First-principles data

When FeCo2Pd2Pt (space group Amm2) is calculated with DFT (r2SCAN), the bulk modulus B_0 is 193 GPa.
When FeCoPt2 (space group P4/mmm) is calculated with DFT (r2SCAN), the ρ is 15.36 g/cm3, the energy relative to competing phases is -27 meV/atom, the cohesive energy is 5.48 eV/atom and the total density of states (TDOS) at E_F is 0.42 per eV per atom.
When Ti2FeCoSi (space group P1) is calculated with DFT (r2SCAN), the formation energy is -0.49 eV/atom.
When CaCuAs (space group P4/nmm) is calculated with DFT (r2SCAN), the calculated band gap is 0.00 eV.
We ran DFT (r2SCAN) on Au3IrOF4 (space group P-1) and found that its ρ is 10.63 g/cm3, its energy relative to competing phases is 40 meV/atom, its cohesive energy is 3.56 eV/atom and its total density of states (TDOS) at E_F is 0.15 per eV per atom.
When Bi2O3 (bismuth sesquioxide) (space group P3_221) is calculated with DFT (r2SCAN), the volume is 22.4 Å³/atom. In experiments on Bi2O3 (P-421c), the volume is 16.91 Å³/atom (diffraction).
We ran r2SCAN+U+rVV10 on Cu3Si4CO12F2 (space group P-1) and found that its modulus of elasticity in shear is 28 GPa and its Young's modulus E is 71 GPa.
We ran DFT (r2SCAN) on the (100) MnFe2Ru surface (space group P4/mmm) and found that its surface energy is 2.49 J/m2.